Computed values

When realgar (arsenic monosulfide) is calculated with DFT (r2SCAN), the electron–phonon contribution to dE_g/dT near 300 K (r2SCAN phonons, no thermal expansion) is -0.702 meV/K.
We ran DFT (r2SCAN) on TlCu2S2 (space group I4/mmm) and found that its formation energy is -0.35 eV per atom.
We ran DFT (r2SCAN) on the (10-11) facet of Ti3Bi2 (space group R-3m) and found that its work function φ is 4.13 eV.
We ran r2SCAN+rVV10 on Mg3Cd (space group Pm-3m) and found that its B0 is 45 GPa.
When the (110) surface of ThFe5Al7 (space group Imm2) is calculated with DFT (r2SCAN), the surface energy is 1.87 J/m^2.
We ran r2SCAN+rVV10 on Ag32Sn7TcSe32 (space group Cm) and found that its V/N is 24.1 Å^3/atom.
We ran DFT (r2SCAN) on La3BCCl3 (space group P21/m) (remark: the magnetic order is undecided) and found that its max. atomic moment is 0.13 μ_B, its Js is 0.05 T and its unsigned degree of spin polarisation at EF is 22 %.
We ran r2SCAN+rVV10 on Zr3Ge2 (space group P4/mbm) and found that its ρ_calc is 7.20 g/cm^3, its cohesive energy is 6.13 eV per atom and its density of states at the Fermi energy is 0.756 per eV per atom.
When Hg8Zn3RhSe12 (space group P1) is calculated with r2SCAN+rVV10, the formation energy is -0.33 eV per atom.
When La11Au12SnBi16 (space group P-4) is calculated with HSEsol, the net magnetic moment μ is 0.00 μB/atom.
When Li2HgSnTe4 (space group I-42m) is calculated with r2SCAN+rVV10, the formation energy is -0.55 eV per atom.
We ran DFT (r2SCAN) on Fe5Co6Ga (space group Immm) and found that its mean energy for a set of vacant lattice sites is 1.74 eV.
We ran r2SCAN+rVV10 on the (102) facet of MgIn2SnAs4 (space group I-42m) and found that its ionisation energy is 5.18 eV.
We ran r2SCAN+U on FeTi2O2(PO4)2 (space group P21/c) and found that its ρ_calc is 3.54 g/cm^3 and its energy above the convex hull of competing phases is -7 meV atom⁻¹.
When scandium pyrosilicate (space group P21/c) is calculated with a search for hops corrected in HSE06 (with a learned potential, which alone relaxed some or all structures) (remark: here with no correction for the supercell's size), the HSE06 migration barrier of interstitial Cu along the lowest-energy path is 1.27 eV.
We ran DFT (r2SCAN) on Ti5Nb5Ge6 (space group Amm2) and found that its modulus of rigidity is 61 GPa and its E-modulus is 162 GPa.
When AcSiSe3 (space group P21/c) is calculated with r2SCAN+rVV10, the formation energy is -1.51 eV per atom.
We ran hybrid DFT (HSE06) on rubidium thulium double tungstate (space group P-1) and found that its V/N is 13.2 Å^3/atom.
When the (010) facet of triclinic zinc molybdenum oxide is calculated with DFT (r2SCAN), the surface energy is 0.43 J/m^2.
When LuNi2Si3 (space group I4/mmm) is calculated with DFT (r2SCAN), the ρ_calc is 7.18 g/cm^3, the energy above the convex hull of competing phases is 20 meV atom⁻¹, the cohesive energy is 5.30 eV per atom and the density of states at the Fermi energy is 0.40 per eV per atom.
When Ba5P4 (space group Pnma) is calculated with DFT (r2SCAN), the high-frequency relative permittivity is 8.34.
When Mg2ZnO3 (space group Cmc21) is calculated with hybrid DFT (HSE06), the energy above the convex hull of competing phases is 57 meV atom⁻¹.
When the (111) facet of HoRuGa3 (space group Pm-3m) is calculated with DFT-PBEsol, the surface energy is 1.65 J/m^2.
When CuCrO2 (space group P63/mmc) is calculated with r2SCAN+U, the formation energy is -1.76 eV per atom. As measured, CuCrO2 (delafossite 3R, R-3m) has a formation enthalpy of -670.8 kJ/mol (powder, 298 K, third-law analysis of literature emf data with measured heat capacity).
When rhombohedral diantimony tritelluride (space group R-3m) is calculated with hybrid DFT (HSE06), the calculated smallest direct band-gap energy Eg,dir is 0.43 eV.
When La2Pt7In12 (space group P-6) is calculated with DFT (r2SCAN), the modulus of rigidity is 21 GPa and the E-modulus is 59 GPa.
When NdRhGe (space group Pnma) is calculated with DFT (r2SCAN), the ρ_calc is 8.89 g/cm^3, the energy above the convex hull of competing phases is 7 meV atom⁻¹ and the density of states at the Fermi energy is 0.60 per eV per atom.
We ran DFT (r2SCAN) on La2Ir2In (space group C2/c) and found that its V/N is 23.9 Å^3/atom.
We ran r2SCAN+rVV10 on Y5In2O (space group Pnma) and found that its modulus of rigidity is 34 GPa and its E-modulus is 86 GPa.
We ran DFT (r2SCAN) on the (321) surface of Mo3Ni (space group Pm-3n) (no spin) and found that its surface energy is 2.95 J/m^2.
We ran DFT (r2SCAN) on Lu7Ta8SbO32 (space group C2) and found that its ρ_calc is 9.50 g/cm^3, its energy above the convex hull of competing phases is 13 meV atom⁻¹ and its cohesive energy is 7.28 eV per atom.
We ran DFT (r2SCAN) on FeCo2Ge2 (space group Pmma) and found that its V/N is 12.6 Å^3/atom.